Simulation summary

formula & symmetry & case & theory & remark & result & observed \\
\hline
Ca2V3O8 & C2/m & - & HSE06 & the magnetic order is undecided & net magnetic moment μ 0.23 μ_B/atom & - \\
W$_{2}$Os$_{3}$Ir$_{3}$ intermetallic & P2$_{1}$/m & - & PBEsol & - & enthalpy of formation -0.14 eV per atom & - \\
Nb$_{2}$Mo$_{2}$MnBeAlSi & P4/mbm & - & r2SCAN & - & max. atomic moment 2.91 μB; magnetization 0.00 T; absolute DOS spin polarization at E$_{F}$ 0.00 %; energy advantage of parallel spin alignment over the best alternative arrangement -32 meV per magnetic atom & - \\
Zr$_{4}$TiCN$_{4}$ & I4/m & - & r2SCAN & - & compression modulus 257 GPa & - \\
K3SbO & Cm & - & r2SCAN+rVV10 & - & mean atomic volume 30.0 Å3/atom & - \\
strontium cyanamide & Pnnm & - & r2SCAN & - & compression modulus 60 GPa & - \\
strontium copper fluoride Sr$_{3}$Cu$_{2}$F$_{12}$ & Ia-3d & - & r2SCAN & - & theoretical density 4.01 g/cm³; energy relative to the most stable decomposition products 19 meV per atom; cohesive energy 4.40 eV per atom & - \\
NaGdCd$_{10}$O$_{8}$S$_{4}$ & P1 & - & r2SCAN & - & enthalpy of formation -1.26 eV per atom & - \\
La₂IrI₂ (lanthanum iridium iodide) & R-3m & - & r2SCAN & - & mean atomic volume 36.1 Å3/atom & - \\
tin(IV) selenate & P-3 & - & HSEsol & - & theoretical E$_{g}$ (direct) 4.46 eV; theoretical density 4.29 g/cm³; energy relative to the most stable decomposition products 53 meV per atom & - \\
TiSi$_{17}$N$_{24}$ & Pm & (001) facet & r2SCAN & - & surface energy γ 2.08 J/m² & - \\
NaScSe2 & R-3m & - & HSE06 & - & mean atomic volume 23.0 Å3/atom & - \\
RuIrTe4 & P21/c & - & r2SCAN & with spin-orbit coupling & energy relative to the most stable decomposition products 53 meV per atom & - \\
Y$_{5}$AlSi$_{6}$O$_{21}$ & C2 & - & PBEsol & - & compression modulus 141 GPa & - \\
CaBAsO$_{5}$ & P2$_{1}$/c & point defect $\mathrm{V_{O}}^{0}$ & r2SCAN & - & change in total supercell magnetisation on introducing a vacancy 0.00 μB & - \\
RbNa$_{2}$Th$_{2}$Mg$_{4}$P$_{4}$N$_{2}$F & I4/mmm & - & r2SCAN+rVV10 & - & theoretical E$_{g}$ (direct) 1.84 eV & - \\
tungsten rhenium iodide WRe$_{2}$I$_{9}$ & P2$_{1}$/m & - & r2SCAN+rVV10 & - & compression modulus 16 GPa & - \\
WAl$_{6}$ intermetallic & Cmcm & - & PBEsol & - & shear modulus μ 57 GPa; E 146 GPa & - \\
Hf2Re & Cmcm & (021) surface & r2SCAN & - & WF 3.48 eV & - \\
yttrium scandium nitride YSc$_{5}$N$_{6}$ & C2/m & - & r2SCAN & - & compression modulus 203 GPa & - \\
gadolinium titanium oxide GdTiO$_{3}$ & Pnma & - & HSE06 & - & net magnetic moment μ 1.20 μ_B/atom & net moment 1.2 μB/atom (by magnetometry, on a single crystal) \\
NaSr$_{4}$Ni$_{4}$PtCu$_{2}$ & P-3m1 & - & r2SCAN+rVV10 & - & net magnetic moment μ 0.00 μ_B/atom & - \\
Zn19SnTe20 & I-4 & (100) surface & r2SCAN+rVV10 & - & surface energy γ 0.62 J/m² & - \\
SnSiO$_{3}$ & P2/c & - & r2SCAN & - & compression modulus 44 GPa & - \\